Computed values

DFT (LDA) predicts that trigonal magnesium manganese telluride MgMnTe2 [P3m1, trigonal] (remark: not the ground state) has a formation energy of -0.2 eV/atom.
DFT (PBEsol) predicts that rhombohedral intermetallic FeNi [R-3m, rhombohedral] has a magnetic moment of 1.5 μB/atom. As measured, Fe0.5Ni0.5 (alloy, Fm-3m) has a saturation moment per atom of 1.65 μB (magnetisation).
DFT (PBE) gives trigonal gold copper antimonide AuCuSb2 [P-3m1, trigonal] a density of 9.515 g/cm³, a mean distance to the nearest neighbour of 2.734 Å, a lattice constant a of 4.356 Å, a lattice constant c of 5.354 Å and a mean distance from the Sb site to its 6 nearest neighbours of 2.851 Å.
RPBE gives t-ZrO2 (+2.4% axial strain in the [001] direction) (remark: without LO-TO splitting) a highest zone-center phonon of 610 cm-1. In the lab, unstrained ZrO2 (tetragonal, P42/nmc) shows a highest zone-centre phonon of 648 cm⁻¹ (powder, Raman spectroscopy).
DFT (PBE) predicts that trigonal Al3P2As [P3m1, trigonal] (-1.2% axial strain in the [0001] direction) has a lowest optical phonon at the zone centre (negative if imaginary) of 77.68 cm⁻¹, a mean electronic relative permittivity of 8.522, a long-wavelength refractive index (mean over directions) of 2.919 and a birefringence (extraordinary less ordinary index) of -0.019.
DFT (LDA) gives monoclinic WPtS2Se2 [C2/m, monoclinic] (pressure: 3 GPa) a density of states within about 0.2 eV of the Fermi level of 0.456 states/eV per atom.
DFT (PBEsol) gives cubic manganese nickel silicide MnNi2Si [Pm-3m, cubic] (remark: not the ground state) a volume of 11 Å³/atom.
DFT (PBEsol) predicts that monoclinic rubidium cesium gold sulfide RbCsAu6S4 [Cm, monoclinic] has a calculated smallest direct gap of 1.468 eV.
DFT (PBEsol) gives trigonal hafnium vanadium titanium oxide HfVTiO6 [P3m1, trigonal] (pressure: 15 GPa) a calculated band gap of 0.0 eV.
DFT (LDA) gives trigonal Ga3P2As [P3m1, trigonal] (+3% shear deformation between [11-20] and [0001]) a hole mass (harmonic mean over directions) of 0.162 m_e, an energy relative to the unstrained cell of 2.692 meV/atom and a shear stress of 1.397 GPa.
DFT (PBEsol) gives orthorhombic hafnium titanium oxide HfTi3O8 [C222, orthorhombic] an electron effective mass of 0.66 m_e.
DFT (r2SCAN) predicts that Pb2SeTe [P4mm] (+1% uniaxial strain along [001]) has a lattice constant a of 4.497 Å, a lattice constant c of 6.520 Å, a density of 7.820 g/cm³, a mean distance to the nearest neighbour of 3.026 Å, a shortest distance from Te to its first shell of neighbours of 3.143 Å and a longest distance from Te to its first shell of neighbours of 3.377 Å.
DFT (r2SCAN) predicts that beta-Si3N4 (+2.4% biaxial strain in (0001), no Poisson relaxation) has a mean electronic relative permittivity of 4.088. Experiment gives unstrained Si3N4 (P63/m) an electronic permittivity of 4.
DFT (r2SCAN) gives orthorhombic Ni8Ge3Si [Imm2, orthorhombic] (pressure: 12 GPa) a calculated band gap of 0.0 eV.
DFT (PBE) predicts that L12 MnPt3 has a volume of 15 Å³/atom. Measurements on it find a volume of 14.80 Å³/atom (diffraction).
DFT (PBEsol) gives monoclinic platinum palladium nickel silicide PtPdNi2Si4 [Pm, monoclinic] a lattice constant a of 5.343 Å, a lattice constant b of 3.428 Å, a lattice constant c of 5.787 Å, a density of 8.322 g/cm³, a mean distance to the nearest neighbour of 2.320 Å and a β of the conventional cell of 90.05 °.